DFT results

Hf3ZrC4 (R-3m), -2.25% uniaxial strain along [0001]
functional: PET-OMat-S (machine-learned potential)
volume: 12.5 Å³/atom

NaAuSe (Cmme)
functional: PBE
density: 4.953 g/cm³
mean distance to the nearest neighbour: 2.542 Å
lattice constant a: 8.018 Å
lattice constant b: 10.14 Å
lattice constant c: 4.931 Å
mean distance from the Na site to its 4 nearest neighbours: 3.383 Å

SnGeSSe, sheet
functional: PBEsol
calculated smallest direct gap: 1.229 eV

BaHfO2 (R3m)
functional: SevenNet-0 (machine-learned potential)
elastic constant C44: 23.40 GPa
Poisson's ratio (Hill average): 0.377
longitudinal speed of sound in a polycrystal: 3.898 km/s
transverse speed of sound in a polycrystal: 1.732 km/s
elastic Debye temperature: 212.6 K

ordered GaP₀.₅Sb₀.₅ (P4̄m2, no. 115)
functional: PET-OMat-S (machine-learned potential)
bulk modulus: 56 GPa

C2 Si1 Ta1 (P3m1, no. 156), +0.75% equibiaxial strain in (0001)
functional: PBE
volume: 12.5 Å³/atom

Ge1 N4 Sn1 Zn2 (Pc, no. 7)
functional: GLLB-SC
mean electron mass: 0.13 m_e

CCTO (calcium copper titanate)
functional: PBE
volume: 10.4 Å³/atom
experiment: volume 10.09 Å³/atom (diffraction)

C1 Cr1 N1 Ti1 (Cm, no. 8), +1% equibiaxial strain in (001)
functional: PBEsol
density of states within about 0.4 eV of the Fermi level: 0.380 states/eV per atom
largest spin moment on one atom: 1.546 μB
energy relative to the unstrained cell: 3.201 meV/atom
mean in-plane stress, positive in tension: 5.885 GPa

S1 Sb6 Te8, free-standing 2D crystal
functional: TPSS
electron affinity: 4.28 eV

Ge7 Pb1 (Pmm2, no. 25)
functional: PBEsol
lowest optical phonon at the zone centre (negative if imaginary): 38.54 cm⁻¹

C2 In1 Y6 Zn1 (P4/mmm, no. 123)
functional: PBE
density of states within about 0.2 eV of the Fermi level: 0.833 states/eV per atom

Nb1 S2 Se2 V1 (P6̄m2, no. 187), at 1.5 GPa
functional: PBE+D3(BJ)
lattice constant a: 3.279 Å
lattice constant c: 11.86 Å
density: 5.502 g/cm³
mean distance to the nearest neighbour: 2.465 Å

zirconia (ZrO₂) (Fm3̄m, no. 225), in the unit cell of CeO₂
functional: PW91
calculated band gap: 2.79 eV
experiment: unstrained ZrO2 (phase not stated): band gap 5.8 eV

AgInCuSn (Pmn21), +3.6% shear strain between [100] and [010]
functional: PBEsol
density of states within about 0.2 eV of the Fermi level: 0.359 states/eV per atom
energy relative to the unstrained cell: 2.499 meV/atom
shear stress: 1.010 GPa

delta-molybdenum mononitride (P6₃mc, no. 186)
functional: r2SCAN
density of states within about 0.4 eV of the Fermi level: 0.360 states/eV per atom